First-principles data

Task: estimate the DD-RSH-CAM result for fluorite-type strontium fluoride (+3% shear strain between [001] and [110]).
Answer: theoretical E_g 12.90 eV

Q: What does HSE give for Na2CdGeTe2Se2 (#5) (on the lattice of Ag2CdGeTe2Se2)?
A: The theoretical E_g is 1.75 eV.

Q: What does DD-RSH-CAM give for HgPb2I4 (#12)?
A: The theoretical E_g is 3.16 eV.

Task: estimate the HSE result for KAuS (#62).
Answer: theoretical E_g 3.00 eV

Q: What does HSE give for niobium subcarbide (#164) (+2.4% biaxial strain in the (10-10) plane, other dimensions held)?
A: The theoretical E_g is 0.00 eV.
When unstrained NbC0.5 (alloy, orthorhombic) is measured, the band gap is 0 eV (a metal, no gap).

Task: estimate the r²SCAN result for In2SbP (#115) (remark: doubtful: the gap is so narrow that the bands may be crossed or inverted).
Answer: theoretical E_g 0.07 eV

Q: What does HSE give for Pb2SrS3 (#164)?
A: The theoretical E_g is 1.79 eV.

Task: estimate the GGA-PBEsol result for Pt7Ni2 (#162).
Answer: theoretical E_g 0.00 eV

Task: estimate the PBEsol+D3(BJ) result for KPN2 (#227) (on the lattice of RbPN2).
Answer: theoretical E_g 2.32 eV

Q: What does sX-LDA give for Cd3SbBr2Cl (#6)?
A: The theoretical E_g is 0.96 eV.

Q: What does HLE17 give for c-boron phosphide (+2% uniaxial strain along [110], other dimensions held)?
A: The theoretical E_g is 2.02 eV.
In experiments on unstrained BP (F-43m), the band gap is 2.0 eV (298 K).

Task: estimate the evGW0@r2SCAN result for In3ScO6 (R-3) (on the lattice of Y3ScO6).
Answer: theoretical E_g 2.65 eV

Task: estimate the HSE06+D3(BJ) result for 3R-molybdenum diselenide (-2.4% uniaxial strain along [0001], other dimensions held).
Answer: theoretical E_g 1.25 eV
In experiments on MoSe2 (R3m), the optical gap is 1.54 eV (nanostructure, 1 layer, photoluminescence).

Task: estimate the HISS result for Al3B2NP4 (#160).
Answer: theoretical E_g 1.10 eV

Q: What does HSE give for Ga7P4As2Sb (#160)?
A: The theoretical E_g is 0.57 eV.

Q: What does HSE give for KNaLiAs (#160)?
A: The theoretical E_g is 0.54 eV.

Task: estimate the DD-r2SCANH result for MgHg2Zn2Te5 (#119).
Answer: theoretical E_g 1.24 eV

Task: estimate the PBEsol+D3 result for tetragonal SiS2 (I-42d).
Answer: theoretical E_g 3.04 eV

Q: What does DFT-LDA give for C54 RuAl2 (remark: doubtful: the gap is so narrow that the bands may be crossed or inverted)?
A: The theoretical E_g is 0.06 eV.
When RuAl2 (Fddd) is measured, the band gap is 0.3 eV (polycrystal, 95% dense, Arrhenius fit of resistivity above 500 K).

Q: What does sX-LDA give for Zr3TiP2Te4 (#6) (on the lattice of Zr3TiP2Se4)?
A: The theoretical E_g is 0.00 eV.

Q: What does CAM-B3LYP give for SrGeAs2O8 (C2/m) (on the lattice of SrGeP2O8)?
A: The theoretical E_g is 8.62 eV.

Task: estimate the PBEsol0 result for Al3PAs2 (#119) (+1.6% biaxial strain in the (110) plane).
Answer: theoretical E_g 2.59 eV

Task: estimate the r2SCANh result for GaAl2N3 (I4/mmm).
Answer: theoretical E_g 4.09 eV
In experiments on GaAl2N3 (alloy, P63mc), the band gap is 4.87 eV (film, optical transmittance and reflectance).

Q: What does MN12-SX give for Zr2CuHg (#123)?
A: The theoretical E_g is 0.00 eV.